formula & space group & case & functional & remark & V/N [Å^3/atom] & lab value \\
\hline
PbSiS4 & #82 & at 6 GPa & PBEsol & - & 20.8 & - \\
TiGe & #194 & - & AM05 & - & 17.3 & - \\
SnGeSi4 & #156 & -1.5% strain applied along the [1-100] axis & LDA & - & 21.7 & - \\
ordered Mg0.5Hg0.5Te & #123 & - & PET-MAD-S 1.6 (machine-learned potential) & - & 27.6 & - \\
Sc2Mn2O7 & Fd-3m & - & PBE+U & - & 10.4 & - \\
potassium tantalate & #160 & - & PBE & - & 13.1 & KTaO3 (Pm-3m): volume = 12.69 Å³/atom (298 K, diffraction) \\
ordered SnSSe0.5Te0.5 & #156 & - & PBE+D3(BJ) & doubtful & 25.2 & - \\
Na5AgF6 & P2/m & +1.6% uniaxial strain along [100] & PBE & - & 13.6 & - \\
ZrTiTaN3 & P-3m1 & P-3m1 order with 33% unlike pairs & PBEsol & - & 10.5 & - \\
titanium(III) oxychloride & #59 & +1.5% equibiaxial strain in (001) & LDA & - & 15.4 & unstrained TiOCl (Pmmn): volume = 17.14 Å³/atom (diffraction) \\
Cs5AuSb2 & #166 & - & MACE-MPA-0 (machine-learned potential) & - & 46.3 & - \\
Li2Ca2SbAs & Pmm2 & - & MACE-MPA-0 (machine-learned potential) & - & 23.7 & - \\
ZrNb3Mo2N6 & #156 & +2.4% equibiaxial strain in (0001) & PBE & - & 11.3 & - \\
Zr2NbSnTe8 & P2/m & - & PBE & - & 31.8 & - \\
Hf3TaTi2N6 & #12 & -4.5% equibiaxial strain in (001) & PET-OMAD-S (machine-learned potential) & - & 10.0 & - \\
TaMo3S5Se3 & P3m1 & +2% biaxial strain in the (0001) plane & r²SCAN+D3(BJ) & - & 19.8 & - \\
WVSe4 & #187 & - & PBE+D3(BJ) & - & 19.6 & - \\
Ti3Nb3Al2C4 & P-3m1 & - & PW91 & - & 13.1 & - \\
hexagonal close-packed yttrium & - & - & r2SCAN & - & 33.4 & volume = 33.18 Å³/atom (diffraction) \\
CuHfTiAs3 & Pmm2 & - & LDA & - & 16.3 & - \\
In2Al3BN6 & #8 & - & PET-OMAD-S+D3(BJ) (machine-learned potential) & - & 10.9 & - \\
PF4Br & #129 & - & PET-MAD-S 1.6 (machine-learned potential) & - & 18.2 & - \\
Ti3WNi2Al6 & #10 & - & PET-OMat-S (machine-learned potential) & - & 14.7 & - \\
Ta2Nb4AsP5 & #44 & +0.75% equibiaxial strain in (001) & PET-OMAD-S (machine-learned potential) & - & 15.9 & - \\